Calculated properties

[r²SCAN] cubic Laves phase Ir₂Nd: mean atomic volume = 18.5 A^3/atom [measured: volume 18.33 Å³/atom (diffraction)]
[r²SCAN] AuAlS2 (space group C2/c): mean atomic volume = 19.0 A^3/atom
[LDA] Hf₂S (space group P3̄m1): mean atomic volume = 18.4 A^3/atom
[HSE] InKCl₂ (space group R3̄m): mean atomic volume = 42.1 A^3/atom
[GGA-PBEsol] monoclinic WMgO₄, +1% biaxial strain parallel to (001): mean atomic volume = 11.1 A^3/atom [measured: unstrained WMgO4 (P2/c): volume 10.98 Å³/atom (diffraction)]
[HSE12] ordered Ga₀.₆In₀.₄Bi (space group I4̄m2): mean atomic volume = 34.2 A^3/atom
[GGA-PBEsol] SnGeSTe (space group R3m), +0.8% biaxial strain parallel to (0001): mean atomic volume = 25.2 A^3/atom
[GGA-PBEsol] Cs4Br2IClF4 (space group Amm2): mean atomic volume = 30.5 A^3/atom